Simulation summary

formula	space group	case	expt.	functional	remark	result
CdPdRhZn	#216	on the lattice of MgRhPdZn	-	LDA	-	frequency of the lowest Γ-point optical mode (negative values denote imaginary frequencies) 184.9 cm^-1
VSi2	Fddd	-	VSi2 (P6422): volume 12.82 Å³/atom (diffraction)	HSE06	-	volume per atom 12.4 Å^3/atom
HfMgO6Sc2	#148	-	-	HSE06	-	volume per atom 12.1 Å^3/atom
ordered CaMg0.5Cd0.5O2	#65	-	-	SG4	-	direction-averaged optical dielectric constant 4.459; n_avg (long-wavelength limit, mean over directions) 2.112
Al3Rh4Ti	#123	-	-	r²SCAN+SOC	-	volume per atom 13.6 Å^3/atom
InLa2Si	#225	-	-	r2SCAN	-	D_calc 6.165 g/cc; average distance from each atom to its closest neighbor 3.326 Å; lattice parameter a 7.682 Å; ⟨d⟩ from the Si site to its 8 NNs 3.326 Å
perovskite LaLuO3	-	+2% biaxial strain in the (001) plane, other dimensions held	-	PBEsol	without LO-TO splitting	highest phonon wavenumber at q = 0 (without LO–TO splitting) 589 cm^-1
As2Ge3P3SbZn3	#8	-	-	vdW-DF-cx	doubtful: it includes the strain energy of another functional's geometry	ΔE_mix vs. R3m ZnGePAs and R3m ZnGePSb 0.027 meV per atom
KAgAl2S4	I-42m	-	-	PBEsol	-	direction-averaged optical dielectric constant 4.981; n_avg (long-wavelength limit, mean over directions) 2.232; refractive index difference ne − no 0.103
O3Se	#167	-	-	LDA	-	theoretical band gap Eg 0.82 eV
MgIn3	Pm-3m	-	-	mBEEF	-	electronic density of states near the Fermi level (within about 0.2 eV) 0.366 states/eV per atom
As2OS2	#36	-	-	HSE06+D3(BJ)	-	theoretical minimum vertical band gap 1.745 eV
ordered Na1.5Li0.5Se	#115	-	-	BEEF-vdW	-	volume per atom 25.0 Å^3/atom
Zn3CdO2S2	C2	+1% biaxial strain in the (001) plane	-	HSE03	-	theoretical band gap Eg 1.89 eV
Co2ZnGe2	P-3m1	-	-	HISS	without LO-TO splitting	highest phonon wavenumber at q = 0 (without LO–TO splitting) 315 cm^-1
CaCu	#166	-	-	vdW-DF2	-	electronic density of states near the Fermi level (within about 0.2 eV) 0.549 states/eV per atom
CCdNb2	#194	-	-	rSCAN	-	volume per atom 15.7 Å^3/atom
Se4Sn2TaTe2	#12	-0.5% biaxial strain in the (001) plane	-	rVV10	-	electronic density of states near the Fermi level (within about 0.2 eV) 0.503 states/eV per atom; energy difference ΔE with respect to the unstrained lattice 0.217 meV per atom; average in-plane normal stress (+ tensile, − compressive) -0.259 GPa
MnCoIrSn	Pmmm	-	-	r2SCAN	doubtful: it relaxed to a cell whose proportions differ from the given one's by over 8%	Poisson's ratio (Hill) 0.318; isotropic aggregate VP 4.707 km s⁻¹; S-wave velocity of the polycrystalline material 2.432 km s⁻¹; elastic-constant Debye temperature TD 330.9 K
AgSi2SrZn2	#164	-	-	HSE06	-	electronic density of states near the Fermi level (within about 0.2 eV) 0.370 states/eV per atom
As2BaO11V2	#166	on the lattice of BaTa2As2O11	-	DD-PBE0	-	theoretical minimum vertical band gap 1.660 eV
La2PdPt	#38	-	-	LDA	-	electronic density of states near the Fermi level (within about 0.2 eV) 0.725 states/eV per atom; average electron speed at the Fermi level 5.098 10⁵ m/s
ordered AlSe0.75S0.25	#8	-	-	rVV10	-	B0 32 GPa
Cd2SeTe5Zn4	#156	-	-	PBEsol	-	B0 48 GPa